DFT results

| Crystal | Space group | System | Theory | Remark | Result | measured |
|---|---|---|---|---|---|---|
| AlInN2 | P3m1, No. 156 | - | PBE0 | - | theoretical smallest direct gap 2.784 eV | Al0.5In0.5N (alloy, wurtzite, P63mc): optical gap 2.56 eV (film, sputtered on sapphire, degenerate n-type 10^20-10^21 cm-3, Burstein-Moss shifted) |
| AlB2-type scandium diboride | P6/mmm, No. 191 | -0.8% biaxial strain parallel to (10-10) | PBEsol | - | lattice constant c 3.455 Å; density 3.803 g/cm³; mean distance to the nearest neighbour 2.027 Å; shortest distance from B to its first shell of neighbours 1.795 Å; longest distance from B to its first shell of neighbours 1.809 Å; strain normal to the (10-10) plane 0.195 % | unstrained ScB2 (AlB2 type, P6/mmm): density 3.67 g/cm³ (298 K); unstrained ScB2 (P6/mmm): a = 3.15, c = 3.504 Å (single crystal, 213 K, single-crystal X-ray diffraction) |
| CsCl-type rhodium aluminide | - | 1.5 GPa | PBEsol | - | electron-phonon coupling constant λ 0.115; electrons' mean free path at 300 K 57.30 nm | - |
| Ga2InAs2Sb | I-4m2 | - | optB88-vdW | - | volume 28.2 Å³/atom | - |
| CsI | Fm-3m | - | PBEsol | - | theoretical smallest direct gap 3.894 eV | CsI (CsCl type, Pm-3m): band gap 6.1 eV |
| dicobalt phosphide | Fm-3m, No. 225 | with the lattice vectors of Ir2P | PBE | - | mean Fermi velocity 3.307 10⁵ m/s; largest spin moment on one atom 0.000 μB | - |
| VNbCS | R3m | - | r2SCAN | - | formation energy -0.86 eV/atom | - |
| shandite Rh3S2Sn2 | - | - | r2SCAN | - | formation energy -0.56 eV/atom | - |
| Li5NaS3 | Imm2, No. 44 | - | PBEsol | - | mean electronic relative permittivity 3.868; long-wavelength refractive index (mean over directions) 1.967 | - |
| Ba2CuO2I | R-3m | - | PET-OMAD-S (machine-learned potential) | - | volume 27.1 Å³/atom | Ba2CuO2I (P21/m): volume 28.10 Å³/atom (diffraction) |
| body-centered cubic niobium metal | - | +1.5% biaxial strain parallel to (001) | PBEsol | - | resistivity times mean free path, ρλ (in the basal plane) 3.948 10⁻¹⁶ Ω m²; resistivity times mean free path, ρλ (along c) 3.759 10⁻¹⁶ Ω m²; mean in-plane stress, positive in tension 3.526 GPa | - |
| zinc-blende InP | F-43m | -0.75% uniaxial strain along [001] | PBE+D3 | - | mean electron effective mass 0.05 m_e | unstrained InP (F-43m): electron mass 0.078 m_e (298 K) |
| AlN2Y | P4/nmm, No. 129 | - | SCAN | - | hole mass (harmonic mean over directions) 0.435 m_e | - |
| CNTaZr | P4/mmm, No. 123 | - | MACE-MPA-0 (machine-learned potential) | - | elastic constant C44 123.4 GPa; Poisson's ratio (Hill average) 0.280; longitudinal speed of sound in a polycrystal 6.983 km/s; transverse speed of sound in a polycrystal 3.858 km/s; elastic Debye temperature 562.6 K | - |
| Be3Te4Zn | P-43m, No. 215 | - | PET-OMAD-S (machine-learned potential) | - | volume 23.6 Å³/atom | - |
| cubic boron monophosphide | - | -0.75% biaxial strain parallel to (110) | r2SCAN | - | volume 11.5 Å³/atom | unstrained BP (F-43m): volume 11.77 Å³/atom (diffraction) |
| MgZnO2 | R3m | - | PBEsol | - | shear modulus (Hill average) 42.78 GPa; Young's modulus (Hill average) 115.9 GPa; elastic constant C11 214.2 GPa; elastic constant C12 104.4 GPa; elastic constant C13 83.90 GPa | - |
| auricupride (AuCu3) | - | - | PBEsol | without LO-TO splitting | highest zone-center phonon frequency 225 cm-1 | - |
| magnesium metagermanate | R-3c, No. 167 | - | mBJ | doubtful | hole mass (harmonic mean over directions) 1.509 m_e | - |
| CGeSi2 | P-4m2, No. 115 | - | r2SCAN | - | density 3.881 g/cm³; mean distance to the nearest neighbour 2.074 Å; mean distance from C to its 4 nearest neighbours 1.999 Å; mean distance from Ge to its 4 nearest neighbours 2.299 Å | - |
| fluorite-type SrCl2 | Fm-3m | at 3 GPa | revPBE+D3 | - | volume 27.5 Å³/atom | SrCl2 (Fm-3m) at ambient pressure: volume 28.23 Å³/atom (diffraction) |
| ZnS | F-43m | on the lattice of ZnSe | GW (G0W0 from PBE) | - | theoretical band gap 2.59 eV | unstrained ZnS (sphalerite, F-43m): band gap 3.6 eV (at Γ) |
| wurtzite cadmium(II) selenide | - | - | PBE+D3(BJ) | - | volume 28.9 Å³/atom | volume 28.05 Å³/atom (diffraction) |
| Sc3InC | Pm-3m | on the lattice of Ti3InC | rev-vdW-DF2 | - | longitudinal speed of sound in a polycrystal 8.232 km/s; transverse speed of sound in a polycrystal 4.791 km/s; elastic Debye temperature 639.2 K | - |